Calculated properties

1T-PdSe2 (P-3m1), (11-20) surface, 9.4 Å film by DFT (LDA) => vacuum work function 5.18 eV; vs measured: PdSe2 (puckered pentagonal layered, Pbca): work function = 4.88 eV (film, 20 layers, Kelvin probe force microscopy)
ScRh₂Sn (P4/mmm) by MACE-MPA-0 (machine-learned potential) => volume 16.7 Å^3/atom